Computed values

DFT-r2SCAN gives MgCdHg2Te4 (space group Pmm2) (-0.75% strain applied along the [001] axis) a longest distance from Hg to its first shell of neighbours of 2.853 Å and a mean transverse strain of 0.298 %.
HSE06@PBE gives LaLuAl2O6 (space group P4/mmm) a calculated smallest direct gap of 5.432 eV.
DFT-PBEsol gives KLiH2O2 (space group Pm) (-3% (100) biaxial strain) a calculated band gap of 3.0 eV.
PBE+D3(BJ) gives NbWSn2S8 (space group Pmm2) a volume of 21 Å³ per atom.
DFT-PBEsol predicts that InBSb2 (space group P3m1) has a density of states within about 0.2 eV of the Fermi level of 0.260 states/eV per atom and a mean Fermi velocity of 4.917 10⁵ m/s.
PBEsol+D3(BJ) gives Cd2AsI (space group P3m1) a formation energy of -0.2 eV per atom.
DFT-r2SCAN predicts that Sn3SSe5 (space group P3m1) (remark: doubtful: it includes the strain energy of another functional's geometry) has a formation energy of -0.4 eV per atom.
SCAN gives AlBNP (space group P3m1) a calculated band gap of 1.7 eV.
DFT-PBE predicts that Bi3SbSeTe5 (space group Cm) has a mean electron effective mass of 0.12 electron masses.
DFT-PBEsol gives HfCoNiSi2 (space group I-4m2) (+1.2% (110) biaxial strain) a net magnetic moment of 0.1 μB per atom.
PBEsol+D3(BJ) predicts that Cs3ClBr2 (space group P-6m2) has an elastic constant C33 of 28.95 GPa, an elastic constant C44 of 11.39 GPa, a Poisson's ratio (Hill average) of 0.342, a longitudinal speed of sound in a polycrystal of 2.397 km/s, a transverse speed of sound in a polycrystal of 1.173 km/s and an elastic Debye temperature of 112.9 K.
MACE-MPA-0 (machine-learned potential) predicts that VFe2Co (space group P4/mmm) (-1.5% strain applied along the [100] axis) has an energy relative to the unstrained cell of 1.014 meV/atom and a uniaxial stress, positive in tension of -1.823 GPa.
PET-OMat-S (machine-learned potential) predicts that Co2Ni2GeSi3 (space group Pm) has a volume of 12 Å³ per atom.
DFT-HSE06 predicts that Ba2TiPbO6 (space group Amm2) (-3% strain applied along the [100] axis) has a calculated band gap of 2.1 eV.
DFT-PBEsol predicts that MgCu2 (space group Fd-3m) (external pressure of 15 GPa) has a calculated band gap of 0.0 eV. In the lab, MgCu2 (Fd-3m) at ambient pressure shows a band gap of 0 eV (a metal, no gap).
HSE06@PBE gives ordered ZnS0.5Se0.5 (space group Pmn2_1) (-0.8% (010) biaxial strain) a calculated smallest direct gap of 2.652 eV.